With DFT-LDA, we obtain for K3P in P63/mmc (on the lattice of K3As) a second-order elastic constant C33 of 32.52 GPa, a second-order elastic constant C44 of 5.23 GPa, a Poisson's ratio (Voigt–Reuss–Hill average) of 0.301, a polycrystalline longitudinal elastic wave velocity vl of 3.495 km s⁻¹, a polycrystalline shear wave velocity of 1.865 km s⁻¹ and a θD from the mean sound velocity of 191.6 K.
With DFT (PBEsol), we obtain for Al3O6Sc in R-3, No. 148 (on the lattice of GaAl3O6) a second-order elastic constant C33 of 356.9 GPa and a second-order elastic constant C44 of 102.7 GPa.
Calculations on stishovite (SiO2) in P42/mnm (at 5 GPa) with DFT (PBE) yield a second-order elastic constant C33 of 717.8 GPa and a second-order elastic constant C44 of 237.9 GPa. When SiO2 (P42/mnm) at ambient pressure is measured, the C44 is 258 GPa (single crystal, Brillouin scattering). When SiO2 (stishovite (rutile structure), P42/mnm) at ambient pressure is measured, the C33 is 776 GPa (298 K).
Calculations on 3R-MoSSe in R3m, No. 160 with PBE+D3(BJ) yield a second-order elastic constant C33 of 60.85 GPa, a second-order elastic constant C44 of 25.16 GPa and a Poisson's ratio (Voigt–Reuss–Hill average) of 0.202.
With DFT (PBE), we obtain for AlMg4NbO8 in I-4, No. 82 a second-order elastic constant C33 of 134.9 GPa and a second-order elastic constant C44 of 54.26 GPa.
Calculations on cristobalite-type BO4P (on the lattice of BAsO4) with DFT (PBEsol) yield a second-order elastic constant C33 of 149.9 GPa, a second-order elastic constant C44 of 58.11 GPa, a Poisson's ratio (Voigt–Reuss–Hill average) of 0.041, a polycrystalline longitudinal elastic wave velocity vl of 6.997 km s⁻¹, a polycrystalline shear wave velocity of 4.841 km s⁻¹ and a θD from the mean sound velocity of 692.4 K.
With r2SCAN meta-GGA, we obtain for PtS in P42/mmc a second-order elastic constant C33 of 322.6 GPa, a second-order elastic constant C44 of 28.86 GPa, a Poisson's ratio (Voigt–Reuss–Hill average) of 0.386, a polycrystalline longitudinal elastic wave velocity vl of 4.350 km s⁻¹, a polycrystalline shear wave velocity of 1.877 km s⁻¹ and a θD from the mean sound velocity of 238.0 K.
Calculations on 2H-Te2W with optB88-vdW yield a second-order elastic constant C33 of 41.91 GPa, a second-order elastic constant C44 of 11.86 GPa and a Poisson's ratio (Voigt–Reuss–Hill average) of 0.235.
With DFT-LDA, we obtain for N2SnZn in R-3m, No. 166 (on the lattice of ZnGeN2) a second-order elastic constant C33 of 593.2 GPa, a second-order elastic constant C44 of 124.4 GPa, a Poisson's ratio (Voigt–Reuss–Hill average) of 0.310, a polycrystalline longitudinal elastic wave velocity vl of 7.927 km s⁻¹, a polycrystalline shear wave velocity of 4.160 km s⁻¹ and a θD from the mean sound velocity of 660.3 K.
With r2SCAN meta-GGA, we obtain for Li2CdSiSe4 in I-4 a second-order elastic constant C33 of 49.92 GPa and a second-order elastic constant C44 of 22.97 GPa.
Calculations on GaInN2 in R-3m, No. 166 with DFT (PBE) yield a second-order elastic constant C33 of 381.0 GPa, a second-order elastic constant C44 of 95.54 GPa, a Poisson's ratio (Voigt–Reuss–Hill average) of 0.360, a polycrystalline longitudinal elastic wave velocity vl of 5.701 km s⁻¹, a polycrystalline shear wave velocity of 2.663 km s⁻¹ and a θD from the mean sound velocity of 396.7 K.
Calculations on KI in P63/mmc (at 1 GPa) with DFT (PBE) yield a second-order elastic constant C33 of 26.58 GPa and a second-order elastic constant C44 of 10.32 GPa.
Calculations on CdS2Zn in P3m1, No. 156 with DFT (PBEsol) yield a second-order elastic constant C33 of 127.1 GPa and a second-order elastic constant C44 of 19.83 GPa.
Calculations on tetragonal perovskite O3PbTi with PBE+U yield a second-order elastic constant C33 of 44.89 GPa, a second-order elastic constant C44 of 36.65 GPa, a Poisson's ratio (Voigt–Reuss–Hill average) of 0.251, a polycrystalline longitudinal elastic wave velocity vl of 4.042 km s⁻¹, a polycrystalline shear wave velocity of 2.332 km s⁻¹ and a θD from the mean sound velocity of 319.4 K. Experimentally, it has a C33 of 105 GPa (single crystal, Brillouin scattering), a C44 of 65 GPa (single crystal, Brillouin scattering), a Poisson's ratio of 0.2 (tetragonal perovskite) and a Debye temperature of 337 K (polycrystal, calorimetric, specific heat).
Calculations on AlO3Sc in P3m1, No. 156 with DFT (PBEsol) yield a second-order elastic constant C33 of 68.09 GPa, a second-order elastic constant C44 of 33.87 GPa, a Poisson's ratio (Voigt–Reuss–Hill average) of 0.270, a polycrystalline longitudinal elastic wave velocity vl of 6.824 km s⁻¹, a polycrystalline shear wave velocity of 3.830 km s⁻¹ and a θD from the mean sound velocity of 569.6 K. Experiment gives AlO3Sc (Pnma) a longitudinal speed of sound of 9.25 km/s (polycrystal, bulk density 4.15 g/cm3). Experiment gives AlO3Sc (perovskite, Pnma) a transverse speed of sound of 5.72 km/s (isotropic aggregate).
Calculations on KSbS2 in R-3m with DFT (PBE) yield a second-order elastic constant C33 of 66.01 GPa, a second-order elastic constant C44 of 24.40 GPa, a Poisson's ratio (Voigt–Reuss–Hill average) of 0.250, a polycrystalline longitudinal elastic wave velocity vl of 4.528 km s⁻¹, a polycrystalline shear wave velocity of 2.614 km s⁻¹ and a θD from the mean sound velocity of 289.4 K.
Calculations on SSeTa in P6_3mc, No. 186 with PBE+D3(BJ) yield a second-order elastic constant C33 of 66.10 GPa, a second-order elastic constant C44 of 8.60 GPa and a Poisson's ratio (Voigt–Reuss–Hill average) of 0.281.
With DFT-LDA, we obtain for Cd5S3Se2 in I-4m2 a second-order elastic constant C33 of 73.39 GPa, a second-order elastic constant C44 of 25.22 GPa, a Poisson's ratio (Voigt–Reuss–Hill average) of 0.369, a polycrystalline longitudinal elastic wave velocity vl of 3.991 km s⁻¹, a polycrystalline shear wave velocity of 1.818 km s⁻¹ and a θD from the mean sound velocity of 206.9 K.
Calculations on Al4PAs2Sb in P3m1 with DFT (PBE) yield a second-order elastic constant C33 of 136.9 GPa, a second-order elastic constant C44 of 29.61 GPa, a Poisson's ratio (Voigt–Reuss–Hill average) of 0.261, an empirically estimated Vickers hardness of 5.509 GPa, a polycrystalline longitudinal elastic wave velocity vl of 5.681 km s⁻¹ and a polycrystalline shear wave velocity of 3.231 km s⁻¹.
With DFT (PBEsol), we obtain for HfMo4N6Zr in P312, No. 149 a second-order elastic constant C33 of 766.3 GPa, a second-order elastic constant C44 of 264.8 GPa, a Poisson's ratio (Voigt–Reuss–Hill average) of 0.234, a polycrystalline longitudinal elastic wave velocity vl of 7.944 km s⁻¹, a polycrystalline shear wave velocity of 4.681 km s⁻¹ and a θD from the mean sound velocity of 707.4 K.
With DFT-LDA, we obtain for AsGa2P in P-4m2, No. 115 (on the lattice of Al2PAs) a second-order elastic constant C33 of 125.3 GPa, a second-order elastic constant C44 of 62.97 GPa, a Poisson's ratio (Voigt–Reuss–Hill average) of 0.234, a polycrystalline longitudinal elastic wave velocity vl of 5.488 km s⁻¹, a polycrystalline shear wave velocity of 3.233 km s⁻¹ and a θD from the mean sound velocity of 385.9 K.
Calculations on BiGa2LaO6 in P4/mmm, No. 123 with DFT (PBE) yield a second-order elastic constant C33 of 289.7 GPa, a second-order elastic constant C44 of 95.19 GPa, a Poisson's ratio (Voigt–Reuss–Hill average) of 0.274, a polycrystalline longitudinal elastic wave velocity vl of 6.039 km s⁻¹, a polycrystalline shear wave velocity of 3.371 km s⁻¹ and a θD from the mean sound velocity of 488.7 K.
With DFT-LDA, we obtain for AlBN2 in P-4m2, No. 115 a second-order elastic constant C33 of 535.8 GPa and a second-order elastic constant C44 of 231.5 GPa.
With r2SCAN meta-GGA, we obtain for AlIn2P3 in I-4m2, No. 119 (on the lattice of In2AlAs3) a second-order elastic constant C33 of 80.49 GPa, a second-order elastic constant C44 of 45.51 GPa, a Poisson's ratio (Voigt–Reuss–Hill average) of 0.182, a polycrystalline longitudinal elastic wave velocity vl of 5.097 km s⁻¹, a polycrystalline shear wave velocity of 3.179 km s⁻¹ and a θD from the mean sound velocity of 350.0 K.